Simulation summary

CdBe3Se4 [I-42m] by HSE06 → calculated least direct gap 3.54 eV, calculated band gap with spin-orbit coupling 3.39 eV, density 4.82 g/cm³, energy above competing phases 61 meV/atom
tetragonal PbTiO3 by HSEsol → calculated least direct gap 3.92 eV, calculated band gap with spin-orbit coupling 2.90 eV, density 7.95 g/cm³, energy above competing phases -19 meV/atom [experiment: density 7.9 g/cm³ (single crystal)]
Rb2Te2 [Pbam] by HSE06 → calculated least direct gap 1.01 eV, calculated band gap with spin-orbit coupling 0.87 eV
NaBa3RuS6 [R-3c] by r2SCAN → calculated least direct gap 0.49 eV
MoB2S4 [P6_3/mmc] by HSE06 → calculated least direct gap 2.47 eV, calculated band gap with spin-orbit coupling 1.86 eV
SnGeS2 [R3m] by HSE06 → calculated least direct gap 2.25 eV
BaThO3 [Pnma] by r2SCAN → calculated least direct gap 4.71 eV
Li2GeS3 [Imm2] by HSE06 → calculated least direct gap 2.40 eV, calculated band gap with spin-orbit coupling 2.36 eV
MgAgP [F-43m] by HSE06 → calculated least direct gap 0.74 eV
BeBCN3 [P6_3/m] by HSE06 → calculated least direct gap 3.19 eV
BiIn7Sb2Te6 [P1] by HSE06 → calculated least direct gap 1.03 eV, density 5.75 g/cm³, energy above competing phases 20 meV/atom
LiMgTa2S4Cl [P-6c2] by HSE06 → calculated least direct gap 1.85 eV
Cu4B4TeSe7 [P1] by HSE06 → calculated least direct gap 2.77 eV, calculated band gap with spin-orbit coupling 2.44 eV, density 5.77 g/cm³, energy above competing phases 42 meV/atom
SmN [P6_3mc] by HSE06 (remark: 4f levels left out) → calculated least direct gap 2.08 eV, calculated band gap with spin-orbit coupling 1.80 eV [experiment: SmN (Fm-3m): optical gap 1.3 eV (give or take 0.1, at an unstated temperature, by optical reflection and transmission, on a polycrystalline film); SmN (rock salt, Fm-3m): smallest direct gap 1.0 eV (film, 300 K, optical reflection and transmission)]
GaAlN2 [P3m1] by B3LYP → calculated least direct gap 4.53 eV, calculated band gap with spin-orbit coupling 4.52 eV, density 4.66 g/cm³, energy above competing phases 9 meV/atom
Zn2SiS2 [Pmn21] by r2SCAN → calculated least direct gap 1.28 eV